Q: What does rev-vdW-DF2 give for N substituting for O in IrO2 (space group P42/mnm) (1 in 16) (remark: doubtful: it includes the strain energy of another functional's geometry)?
A: The substitutional energy is 1.86 eV.

Task: estimate the PET-OMat-S (machine-learned potential) result for VMnCrAlO6 (space group No. 146).
Answer: average volume per atom 10.2 Å3/atom

Q: What does DFT-PBE give for a (100)-oriented film of zirconium(IV) oxide (approximately 8 Å thick, with Se on the outermost O sites) (remark: doubtful: the cells may differ in a second way, such as a distortion that only some of them made, so their differences needn't come from the stated change)?
A: The ionization potential is 6.50 eV.

Task: estimate the DFT-HSE06 result for manganese substituting for aluminum (MnAl) (site 1 of 2) in InGa3Al2N6 (space group No. 8) (25% Mn substitution).
Answer: calculated E_LUMO − E_HOMO 1.359 eV, total spin moment m_s of the cell 4 μ_B and largest atomic spin magnetic moment 3.326 μ_B

Task: estimate the DFT-PBE result for the (10-10) surface of TiPdGe (space group P-62m) (9.6 Å film).
Answer: average DOS within approximately ±0.2 eV of the Fermi level 0.908 states/eV per atom

Task: estimate the DFT-PBEsol result for phosphorus substituting for nitrogen (PN) in TaMoCN (space group No. 187) (1/8 substitution).
Answer: lattice parameter a 3.644 Å, lattice parameter c 4.344 Å, avg. dopant–NN distance (5 neighbors) 2.344 Å and ΔV_atom/V_atom 3.124 %

Q: What does DFT-PBE give for a neutral platinum monovacancy (VPt) (site 1 of 3) in Pt3PdSi4 (space group No. 6) (cell size N_atoms = 32)?
A: The average DOS within approximately ±0.4 eV of the Fermi level is 0.243 states/eV per atom.

Q: What does DFT-PBE give for a freestanding sheet of Sn2GeS2Se4 (remark: doubtful)?
A: The ionization potential is 5.55 eV.

In experiments on Zn3P2S8 (P-4n2), a = 7.823, c = 9.053 Å (diffraction).
Task: estimate the DFT-PBEsol result for Zn3P2S8 (space group No. 118).
Answer: lattice parameter a 7.727 Å and lattice parameter c 9.047 Å

Task: estimate the PET-OMat-S+D3(BJ) (machine-learned potential) result for PbHgTe2 (space group R3m).
Answer: polycrystalline shear modulus in the Voigt-Reuss-Hill approximation 7.25 GPa, polycrystalline Young's modulus (Hill) 19.37 GPa, stiffness matrix element C11 35.32 GPa, stiffness matrix element C12 14.98 GPa, stiffness matrix element C13 12.60 GPa and stiffness matrix element C33 28.47 GPa

Q: What does MACE-MPA-0 (machine-learned potential) give for neutral platinum on the gallium site (PtGa) in PtInGa (space group No. 216) (24-site supercell, all Δμ = 0 relative to the elemental phases)?
A: The formation energy E_f is 0.59 eV.

Task: estimate the DFT-PBE result for Sc6Ga2BAl3N12 (space group No. 157).
Answer: calculated band gap 2.29 eV

As measured, BiSeI (Pnma) has an ionisation energy of 6.3 eV (approximate, BiOI contamination on sample surface).
Task: estimate the DFT-PBEsol result for a bismuth selenide iodide(010) slab (space group No. 62) (6.3 Å slab).
Answer: ionization potential 5.39 eV

Q: What does PBEsol+D3 give for an In4GaAs2Sb3(010) slab (space group No. 8) (8.9 Å slab)?
A: The E_vac − E_CBM is 3.70 eV.

Task: estimate the DFT (LDA) result for the (111) surface of L12 Ni3Fe (space group Pm-3m) (4.1 Å film) (remark: doubtful).
Answer: spin polarization ratio near the Fermi energy -69.86 %

Task: estimate the HSE06@PBE result for GaBP2 (space group P3m1).
Answer: calculated band gap 1.07 eV

Q: What does r²SCAN+D4 give for a freestanding sheet of gamma-indium(II) selenide (1-layer slab)?
A: The electron effective mass m* is 0.20 m_e.

As measured, Ti (phase not stated) has a mean surface energy of 1.69 J/m² (at the melting point).
Task: estimate the DFT (LDA) result for the (111) surface of Ti (space group Fm-3m) (19.0 Å film) (remark: doubtful: it includes the strain energy of another functional's geometry).
Answer: surface energy γ 2.04 J/m^2

Task: estimate the r²SCAN+rVV10 result for a (10-10)-oriented film of SnCu (slab thickness of about 11 Å) (remark: doubtful).
Answer: average DOS within approximately ±0.2 eV of the Fermi level 0.447 states/eV per atom

Task: estimate the GFN1-xTB (tight binding) result for arsenic substituting for selenium (AsSe) (next to 3 Nb) in NbMoSe4 (space group No. 187) (1/16 substitution).
Answer: average DOS within approximately ±0.4 eV of the Fermi level 0.643 states/eV per atom

Experiment gives Ag2S (acanthite, P21/c) a formation enthalpy of -33.18 kJ/mol, or -0.1146 eV/atom (298 K).
Task: estimate the DFT (LDA) result for Ag2S (space group Cmcm) (remark: doubtful: it includes the strain energy of another functional's geometry).
Answer: ΔE_f 0.03 eV per atom

As measured, LaAs (Fm-3m) has a formation enthalpy of -73 kcal/mol (NaCl structure).
Q: What does DFT-PBE give for rock salt lanthanum monoarsenide (space group No. 225)?
A: The ΔE_f is -1.57 eV per atom.

Task: estimate the PW91 result for a WCoSi(100) slab (space group No. 62) (6.0 Å slab).
Answer: WF 4.60 eV

Task: estimate the DFT-r2SCAN result for lead substituting for lithium (PbLi) in Li2CuP (space group No. 194) (1/16 substitution).
Answer: average DOS within approximately ±0.4 eV of the Fermi level 0.103 states/eV per atom